Calculated properties

Task: estimate the DFT (PBEsol) result for rhombohedral Ir₄Sb₃AsSe₄ (#146).
Answer: formation energy -0.5 eV/atom

Q: What does HISS give for hexagonal CuZrGe (#194)?
A: The bulk modulus is 146 GPa.

Task: estimate the DFT (PBEsol) result for tetragonal TaZr₂C₂N (#139).
Answer: calculated band gap 0.0 eV

Task: estimate the PET-OMAD-S (machine-learned potential) result for Ti4Pt4Sn3Si (P-43m).
Answer: volume 19 Å³/atom

Q: What does r2SCAN meta-GGA give for MgCd2Zn2S5 (Imm2)?
A: The lowest optical phonon at the zone centre (negative if imaginary) is 43.23 cm⁻¹, the mean electronic relative permittivity is 5.084 and the long-wavelength refractive index (mean over directions) is 2.255.

Q: What does DFT (PBEsol) give for tetragonal Al₄V₂Hf (#139)?
A: The elastic constant C33 is 269.9 GPa, the elastic constant C44 is 100.5 GPa, the Poisson's ratio (Hill average) is 0.222, the longitudinal speed of sound in a polycrystal is 6.651 km/s, the transverse speed of sound in a polycrystal is 3.977 km/s and the elastic Debye temperature is 526.9 K.

Task: estimate the r²SCAN+SOC result for cubic Au₂CaSr (#225).
Answer: formation energy -0.8 eV/atom

Task: estimate the PET-OMat-S+D3(BJ) (machine-learned potential) result for hexagonal ZnKP (#194).
Answer: volume 24 Å³/atom
Measurements on it find a volume of 24.48 Å³/atom (diffraction).

Task: estimate the DFT (PBEsol) result for monoclinic HfCu₂Se₃ (#12).
Answer: formation energy -0.7 eV/atom

Task: estimate the TM result for cubic perovskite NbBaO₃ (remark: doubtful: it includes the strain energy of another functional's geometry).
Answer: formation energy -3.0 eV/atom

Task: estimate the DFT (PBEsol) result for W3Mo5 (P4/mmm) (remark: doubtful).
Answer: density of states within about 0.2 eV of the Fermi level 0.498 states/eV per atom

Q: What does r²SCAN+rVV10 give for hexagonal WTiS₂Te₂ (#187)?
A: The largest spin moment on one atom is 0.118 μB.